Ca2In (Pnma): calculated and measured properties

Volume
- measured: 32.53 Å³/atom (diffraction)
- calculated, PBEsol: 30.84 Å³/atom
- calculated, LDA: 29.58 Å³/atom
- calculated, PET-MAD-S 1.6 (machine-learned potential): 32.01 Å³/atom
- calculated, PBE: 32.43 Å³/atom
- calculated, optB88-vdW: 31.46 Å³/atom
- calculated, PET-OMAD-S (machine-learned potential): 30.71 Å³/atom
- calculated, PET-OMat-S (machine-learned potential): 32.52 Å³/atom
- calculated, r2SCAN: 32.12 Å³/atom
- calculated, r2SCAN+rVV10: 31.62 Å³/atom